Ti4Co2Ge5 (Ibam) / GGA-PBE / unit cell dimension a 7.797 angstrom / b-axis lattice constant 16.24 angstrom / lattice parameter c 5.114 angstrom
Ag2CuSn (P21/m), +1.2% biaxial strain in the (001) plane / GGA-PBE / unit cell dimension a 5.026 angstrom / b-axis lattice constant 4.716 angstrom / lattice parameter c 6.058 angstrom / mass density 9.205 g/cm^3 / average nearest-neighbor distance 2.807 angstrom / shortest Sn nearest-neighbour distance 2.766 angstrom
GaCu2ScO4 (P-3m1) / GGA-PBEsol / unit cell dimension a 3.086 angstrom / lattice parameter c 11.38 angstrom / mass density 5.413 g/cm^3 / average nearest-neighbor distance 1.881 angstrom
MoTaS2Se2 (P-6m2), +1.5% biaxial strain in the (0001) plane / PBE+D3(BJ) / unit cell dimension a 3.334 angstrom / lattice parameter c 12.29 angstrom / mass density 7.001 g/cm^3 / average nearest-neighbor distance 2.512 angstrom / shortest Mo nearest-neighbour distance 2.446 angstrom / largest Mo–ligand distance in the first coordination shell 2.446 angstrom
VSSe, two-dimensional (2D) nanosheet / GGA-PBE / unit cell dimension a 3.263 angstrom / average nearest-neighbor distance 2.415 angstrom / out-of-plane distance between the outermost atoms 3.094 angstrom / shortest V nearest-neighbour distance 2.366 angstrom / largest V–ligand distance in the first coordination shell 2.513 angstrom
Al2NiCo (P4/mmm), at 8 GPa / DFT-LDA / unit cell dimension a 2.764 angstrom / lattice parameter c 5.623 angstrom / mass density 6.635 g/cm^3 / average nearest-neighbor distance 2.402 angstrom / shortest Ni nearest-neighbour distance 2.418 angstrom / largest Ni–ligand distance in the first coordination shell 2.418 angstrom
MnP-type NiSi (Pnma) / GGA-PBEsol / unit cell dimension a 5.119 angstrom / b-axis lattice constant 3.350 angstrom / lattice parameter c 5.508 angstrom / mass density 6.102 g/cm^3 / average nearest-neighbor distance 2.265 angstrom / shortest Ni nearest-neighbour distance 2.265 angstrom [experiment: a = 5.18, b = 3.34, c = 5.62 Å (diffraction, on the paper's own axes), density 5.99 g/cm³]
SnSi7C8 (Cm) / r2SCAN meta-GGA / unit cell dimension a 21.28 angstrom / b-axis lattice constant 3.136 angstrom / lattice parameter c 5.441 angstrom / mass density 3.892 g/cm^3 / average nearest-neighbor distance 1.892 angstrom / ∠(a, c) of the conventional cell 104.8 deg
CrMoGe2S2 (P2/m) / GGA-PBEsol / unit cell dimension a 6.044 angstrom / b-axis lattice constant 2.820 angstrom / lattice parameter c 6.094 angstrom / mass density 5.774 g/cm^3 / average nearest-neighbor distance 2.359 angstrom / ∠(a, c) of the conventional cell 98.30 deg
ordered Hf0.5Zr0.5 (P-6m2), at 1.5 GPa / GGA-PBEsol / unit cell dimension a 3.155 angstrom / lattice parameter c 5.050 angstrom / mass density 10.29 g/cm^3 / average nearest-neighbor distance 3.113 angstrom / shortest Hf nearest-neighbour distance 3.113 angstrom / largest Hf–ligand distance in the first coordination shell 3.155 angstrom
Mo3NbS4Se4 (P3m1) / PBE+D3(BJ) / unit cell dimension a 3.251 angstrom / lattice parameter c 24.56 angstrom / mass density 6.092 g/cm^3 / average nearest-neighbor distance 2.469 angstrom
ordered Cd3P0.5As1.5 (R-3m) / GGA-PBEsol / unit cell dimension a 8.812 angstrom / lattice parameter c 11.10 angstrom / mass density 6.206 g/cm^3 / average nearest-neighbor distance 2.682 angstrom